DFT results

At the revPBE level, alpha-copper(I) azide (remark: of the electrons alone, at long wavelengths) shows a refractive index of 1.55 and a birefringence of 0.786.

At the PBE0 level, Mn4Nb2O9 (P-3c1) (remark: of the electrons alone, at long wavelengths) shows a refractive index of 2.13 and a birefringence of 0.0761.

According to B3LYP, ZnTe (F-43m) (remark: of the electrons alone, at long wavelengths) has a refractive index of 2.76 and a birefringence of 0.000. Measurements on ZnTe (F-43m) find a refractive index of 3.06 (zincblende, single crystal, at 589 nm, 298 K).

According to r2SCANh, zinc-blende GaP (F-43m) (remark: of the electrons alone, at long wavelengths) has a refractive index of 2.98 and a birefringence of 0.000. As measured, it has a refractive index of 3.37 (sphalerite).

At the HSEsol level, NiO (nickel(II) oxide) (Fm-3m, no. 225) (remark: of the electrons alone, at long wavelengths) shows a refractive index of 2.30 and a birefringence of 0.000. In the lab, NiO (Fm-3m) shows a refractive index of 2.37 (293 K) and a size of the birefringence of 0.003 (at 590 nm, thin layer, single antiferromagnetic domain below Néel temperature, optic axis [111], approximate).

According to BLYP, perovskite potassium trifluorozincate (Pm-3m, no. 221) (remark: of the electrons alone, at long wavelengths) has a refractive index of 1.53 and a birefringence of 0.000. As measured, it has a refractive index of 1.53 (at 589 nm).

According to r2SCAN meta-GGA, wurtzite ZnO (P63mc) (on the r2SCAN+D4 structure) (remark: of the electrons alone, at long wavelengths) has a refractive index of 2.09 and a birefringence of 0.0143. In the lab, it shows a refractive index of 1.99 (at 589 nm) and a size of the birefringence of 0.016 (zincite, at 589 nm, natural crystal, 99.63% ZnO).

According to r2SCANh, rock-salt barium monoxide (Fm-3m, no. 225) (remark: of the electrons alone, at long wavelengths) has a refractive index of 1.93 and a birefringence of 0.000. In experiments on BaO (Fm-3m), the refractive index is 1.98 (at 589.3 nm, 293 K).

According to r2SCAN meta-GGA, zinc aluminate spinel (Fd-3m, no. 227) (on the r2SCAN+D4 structure) (remark: of the electrons alone, at long wavelengths) has a refractive index of 1.79 and a birefringence of 0.000. Experimentally, it has a refractive index of 1.805 (spinel, at 589 nm, artificial).

According to r2SCAN+U with independent particles and HSE06's gap, at 589 nm, kotoite-type nickel orthoborate (on the r2SCAN+U structure) has a refractive index of 1.89 and a birefringence of 0.0366.

At the r2SCAN+U with independent particles and HSE06's gap, at 589 nm level, wolframite nickel(II) tungstate (on the r2SCAN+U structure) shows a refractive index of 2.36 and a birefringence of 0.139.

According to BLYP, CaNb2O6 (Pbcn) (remark: of the electrons alone, at long wavelengths) has a refractive index of 2.13 and a birefringence of 0.161. Experimentally, it has a refractive index of 2.1 (fersmite, single crystal, middle principal value).

At the HSE06 hybrid DFT level, CaCuP2O7 (P21/c) (on the r2SCAN+rVV10 structure) (remark: on the structure from r²SCAN+rVV10, of the electrons alone, at long wavelengths) shows a refractive index of 1.69 and a birefringence of 0.0586.

According to RPBE, perovskite neodymium scandate (remark: of the electrons alone, at long wavelengths) has a refractive index of 2.20 and a birefringence of 0.0627. In experiments on NdScO3 (Pnma), the refractive index is 2.15 (film, ellipsometry at 400 nm).

At the revPBE+D3 level, B1 rubidium chloride (remark: of the electrons alone, at long wavelengths) shows a refractive index of 1.50 and a birefringence of 0.000. Measurements on it find a refractive index of 1.49 (rocksalt, single crystal).

According to RPBE, RTA (rubidium titanyl arsenate) (remark: of the electrons alone, at long wavelengths) has a refractive index of 1.91 and a birefringence of 0.0707. Experimentally, it has a refractive index of 1.8379 (at 633 nm, middle principal value) and a size of the birefringence of 0.0782 (at 1064 nm).

According to DFT (PBEsol), CaGa2O4 (calcium gallate) (Pna21, no. 33) (remark: of the electrons alone, at long wavelengths) has a refractive index of 1.89 and a birefringence of 0.0478. In experiments on CaGa2O4 (phase not stated), the refractive index is 1.778 (at 589 nm, greatest principal value).

At the r2SCAN meta-GGA level, monoclinic magnesium tungsten oxide (remark: of the electrons alone, at long wavelengths) shows a refractive index of 2.02 and a birefringence of 0.215. In experiments on MgWO4 (P2/c), the refractive index is 1.988 (at 633 nm, least principal value, prism coupler).

At the DFT (PBE) level, rock-salt NaCl (Fm-3m, no. 225) (remark: of the electrons alone, at long wavelengths) shows a refractive index of 1.57 and a birefringence of 0.000. In experiments on it, the refractive index is 1.55 (average index).

According to RPBE, C (carbon) (Fd-3m, no. 227) (remark: of the electrons alone, at long wavelengths) has a refractive index of 2.43 and a birefringence of 0.000. In experiments on C (Fd-3m), the refractive index is 2.4173 (diamond, at 589 nm, 298 K). In experiments on C (graphite, P63/mmc), the size of the birefringence is 0.5 (single crystal).

At the PBE0 level, 6H-perovskite Ba3MgSb2O9 (remark: of the electrons alone, at long wavelengths) shows a refractive index of 1.88 and a birefringence of 0.0286.

According to DFT-LDA, B2 cesium chloride (remark: of the electrons alone, at long wavelengths) has a refractive index of 1.78 and a birefringence of 0.000. Experimentally, it has a refractive index of 1.6347 (at 670.78 nm).

At the PBE0 level, MnWO4 (P2/c) (remark: of the electrons alone, at long wavelengths) shows a refractive index of 2.13 and a birefringence of 0.142. In experiments on MnWO4 (P2/c), the refractive index is 2.22 (huebnerite, at 589 nm) and the size of the birefringence is 0.13 (hübnerite, single crystal, at 589 nm).

According to revPBE+D3, thenardite (sodium sulphate) (Fddd, no. 70) (remark: of the electrons alone, at long wavelengths) has a refractive index of 1.50 and a birefringence of 0.0147. When it is measured, the refractive index is 1.464 (at 589 nm, single value) and the size of the birefringence is 0.013 (thenardite).